Crystal  Space group  System  experimental value  Theory  Remark  Result
Ba4ZrTaRu2O12  R-3m  +1% biaxial strain in the (0001) plane, other dimensions held  -  r2SCAN+D3(BJ)  -  density of states within about 0.4 eV of the Fermi level 0.226 states/eV per atom; spin polarisation near the Fermi level -99.22 %; largest spin moment on one atom 0.958 μB
Ti$_{4}$MnSe$_{8}$  C2/m  -  -  r2SCAN meta-GGA  doubtful: it includes the strain energy of another functional's geometry  energy of formation -1.26 eV/atom
TaTiV$_{2}$Pd$_{12}$  I4/mmm  -  -  r2SCAN-L  doubtful: it includes the strain energy of another functional's geometry  energy of formation -0.35 eV/atom
ordered Cs$_{2}$AgP$_{0.5}$As$_{0.5}$  Amm2  +0.8% biaxial strain in the (100) plane  -  r2SCAN meta-GGA  -  calculated band gap 1.26 eV
Nb$_{2}$Ru$_{3}$Sn$_{2}$  R3m  +0.75% shear strain between [1-100] and [11-20]  -  PET-OMAD-S (machine-learned potential)  -  energy relative to the unstrained cell 0.259 meV/atom; shear stress 0.622 GPa
GeF4  C2/c  +2% biaxial strain in the (010) plane  unstrained GeF4 (I-43m): volume 16.50 Å³/atom (diffraction)  r2SCAN+D3(BJ)  -  volume 14.3 Å³/atom
Hf4TaS9Te  P3m1  -  -  HSE06+D3(BJ)  doubtful: it includes the strain energy of another functional's geometry  energy of formation -1.60 eV/atom
S  P3$_{2}$21  +4.5% biaxial strain in the (11-20) plane, other dimensions held  -  DFT-LDA  doubtful  mean electron mass 0.61 m_e
AlMn  P4/mmm  -1.2% biaxial strain in the (001) plane  -  WC  not the ground state  net moment 0.00 μB/atom
Li5MnPt6  Immm  -  -  r2SCAN meta-GGA  not the ground state  volume 13.8 Å³/atom
ordered Cd$_{0.8}$Zn$_{0.2}$Se$_{0.6}$S$_{0.2}$Te$_{0.2}$  C2  C2 order with 40% unlike pairs  -  optPBE-vdW  doubtful: it includes the strain energy of another functional's geometry  energy relative to the Imm2 order with 40% unlike pairs -0.448 meV/atom
HfGeN$_{2}$O  Cc  -0.5% biaxial strain in the (001) plane  -  TASK  -  mean electron mass 1.93 m_e
Ca$_{2}$CrO$_{4}$  I4/mmm  -  -  DFT (PBEsol)  -  density of states within about 0.2 eV of the Fermi level 0.324 states/eV per atom; spin polarisation near the Fermi level 85.36 %; largest spin moment on one atom 1.617 μB
Ni$_{4}$In$_{3}$Sn$_{3}$  P3m1  -  -  DFT-LDA  doubtful: it includes the strain energy of another functional's geometry  energy of formation -0.20 eV/atom
Ba$_{2}$ScTaO$_{6}$  P4/mmm  -0.5% uniaxial strain along [001]  -  DFT (PBEsol)  -  lattice constant a 4.089 Å; lattice constant c 8.237 Å; density 7.194 g/cm³; mean distance to the nearest neighbour 2.161 Å; shortest distance from O to its first shell of neighbours 1.944 Å; longest distance from O to its first shell of neighbours 2.174 Å
HfNbMn$_{2}$  P4/mmm  -  -  DFT (PBEsol)  -  lattice constant a 3.065 Å; lattice constant c 6.146 Å; density 10.96 g/cm³; mean distance to the nearest neighbour 2.638 Å